First-principles data

crystal, symmetry, system, theory, result, experiment
CF5NS2, P-1, -, HSE06+D3, lattice constant a 4.836 Å; lattice constant b 7.337 Å; lattice constant c 7.946 Å; density 2.197 g/cm³; mean distance to the nearest neighbour 1.492 Å; shortest distance from C to its first shell of neighbours 1.215 Å, "a = 4.851, b = 7.407, c = 7.946 Å (single crystal, low-temperature single-crystal X-ray diffraction, on the paper's own axes)"
Al4Co2RhRu, I4/mmm, -1.5% (001) biaxial strain, r2SCAN, lattice constant a 4.060 Å; lattice constant c 11.69 Å; density 7.405 g/cm³; mean distance to the nearest neighbour 2.486 Å; shortest distance from Ru to its first shell of neighbours 2.533 Å; longest distance from Ru to its first shell of neighbours 2.533 Å, -